Computed values

According to RPBE, the (100) surface of inverse perovskite Pr3InN (remark: on the Pr2N side of (100), next to Pr) has an E_ads(dissociated N2, adjacent fragments, RPBE) of -1.93 eV. According to DFT (PBEsol), Hf4NiRh (space group F-43m) (compare: elements) has a V0 (PBEsol) of 18.16 Å³/atom and a formation energy calculated with the PBEsol functional of -0.468 eV per atom. In the lab, La2NiO4 (phase not stated) shows an ordered moment of 1.68 μB (for Ni, neutron diffraction). According to DFT (r2SCAN), La2NiO4 (space group I4/mmm) has a maximum local magnetic moment of 1.50 μB, a saturation magnetic polarisation Js of 0.00 T and a ferromagnetic stabilization energy relative to the lowest competing magnetic order of -208 meV per magnetic atom. At the r2SCAN+rVV10 level, Cd2ZnTe3 (space group Imm2) shows a magnetization M of 0.00 Bohr magnetons per atom. According to DFT (r2SCAN), Ba2ZnO3 (space group C2/c) has an elongation of the equilibrium morphology of 1.21, a flatness of the equilibrium crystal shape of 1.007, a Wulff area fraction of the main facet family of 21 %, a weighted surface energy of the Wulff shape of 0.71 J/m², an energy of formation for a particle 5 nanometres in size of -2.356 eV per atom and a sphericity Ψ of the equilibrium particle shape of 0.92. In the lab, Mn2Sn (P63/mmc) shows a saturation moment per atom of 0.9 μB. According to DFT (r2SCAN), Mn2Sn (space group C2/m) has a magnetization M of 0.00 Bohr magnetons per atom. At the DFT (r2SCAN) level, MnTi16Sn3O40 (space group P1) shows a bulk elastic modulus of 198 GPa. At the r2SCAN, against HSE06's band edges level, a substitutional magnesium impurity (Mg_Si) in silicon (Si) shows an acceptor charge transition level referenced to the VBM of 0.67 eV and an energy separation between the deepest defect level and the nearest band edge of 0.48 eV. At the r2SCANh level, Ca24Ti3GeO32 (space group Pm-3m) shows a calculated bandgap of 4.96 eV. At the HSE06 with spin-orbit coupling where it matters, at 300 K level, silver zinc tin sulfide (Ag2ZnSnS4) (space group I-42m) shows a HSE06 density-of-states hole mass mdh of 1.33 mₑ. According to an optimally tuned hybrid (PBE-based), NaInS2 (space group R-3m) has a tuned fraction of short-range exact exchange of 25.4 % and a mean-square spread of the Wannier orbital chosen for optimal tuning of 2.47 Å². According to HSE06+D3, MgZnC8O8N12H20Cl4 (space group P-1) has a calculated Eg^dir of 6.37 eV, a ρ of 1.94 g/cc and a decomposition energy ΔEd (compound minus competing phases) of 23 meV per atom. According to DFT (r2SCAN), the (110) surface of LaAg2Cd (space group Fm-3m) has a surface energy of 0.75 J/m². According to DFT (r2SCAN), Pd4Ag4Au (space group I4/mmm) has a ΔHf of -0.09 eV per atom. According to hybrid DFT (HSE06), In4Se3S2 (space group C2/m) has a calculated Eg^dir of 1.90 eV and a calculated band-gap energy (incl. SOC) of 1.62 eV. At the DFT (r2SCAN) level, ordered Mg0.75Zn0.25S (space group P-43m) shows a ρ of 2.53 g/cc, a decomposition energy ΔEd (compound minus competing phases) of 35 meV per atom and a cohesive energy of 3.77 eV per atom. At the DFT (r2SCAN) level, double perovskite Ca2ZnTeO6 shows a ΔHf of -2.26 eV per atom. According to DFT (r2SCAN), Nb2Co3Ga (space group P63/mmc) has a ρ of 8.72 g/cc, a decomposition energy ΔEd (compound minus competing phases) of 55 meV per atom, a cohesive energy of 5.20 eV per atom and a D(EF) of 0.70 per eV per atom. At the DFT (r2SCAN) level, the (001) surface of KTi2As2O (space group P4/mmm) (another termination) shows a surface energy of 0.55 J/m². According to DFT (r2SCAN), Rh5Ir3 (space group P4/mmm) has a magnetization M of 0.00 Bohr magnetons per atom. According to r2SCAN+rVV10, CuPt2Se4 (space group P2/m) has a shear modulus G of 34 GPa and a Young's modulus of 90 GPa. At the DFT (r2SCAN) level, the (0001) surface of Hf2Os3Al (space group R-3m) shows a ΔE_H* (r2SCAN) of -0.65 eV, a ΔE_S* (r2SCAN) of -2.43 eV and a r²SCAN adsorption energy difference ΔE_H* − ΔE_S* of 1.78 eV. At the DFT (r2SCAN) level, the (112) surface of Mn5Ga2Al (space group I4/mmm) shows a surface energy of 1.57 J/m². According to the study of doping limits (r2SCAN+rVV10, against HSE06's band edges), SmSb3Se6 (space group P2_1/m) has an n-type doping limit below the CBM of 0.24 eV and a p-type doping limit relative to the valence band maximum of 0.13 eV. At the DFT (r2SCAN) level, the (321) surface of DyTl (space group Pm-3m) shows a work function Φ of 3.50 eV. At the DFT (r2SCAN) level, the (11-23) surface of ordered ZnSe0.25S0.75 (space group R3m) shows a surface energy of 0.67 J/m². According to r2SCAN+rVV10, a neutral Se vacancy in CsYHgSe3 (space group Cmcm) has a net moment change per monovacancy (ΔM_vac) of 0.00 μB. At the the study of a defect (r2SCAN, against HSE06's band edges) level, magnesium at an interstitial site (Mg_i) in BeZnGe2As4 (space group I-42m) shows a ΔEf of the defect at midgap under optimal growth conditions for its formation of 1.70 eV and an interstitial formation energy at mid-gap (elemental reference) of 0.63 eV. In experiments on Ca3SbN (Pm-3m), the volume is 22.87 Å³/atom (diffraction). At the DFT (r2SCAN) level, antiperovskite Ca3SbN shows a cell volume per atom of 22.8 Å³/atom. At the r2SCAN+rVV10 level, Ag2HgGeSe2S2 (space group C2) shows a magnetization M of 0.00 Bohr magnetons per atom. At the DFT (r2SCAN) level, Ba12Sm4Co5Al3O30 (space group P1) (remark: 4f moments left out; the magnetic order is undecided) shows a saturation magnetic polarisation Js of 0.11 T and a ferromagnetic stabilization energy relative to the lowest competing magnetic order of -3 meV per magnetic atom. According to hybrid DFT (HSE06), TcGaSi (space group I4mm) has a calculated Eg^dir of 1.64 eV and a calculated band-gap energy (incl. SOC) of 0.99 eV.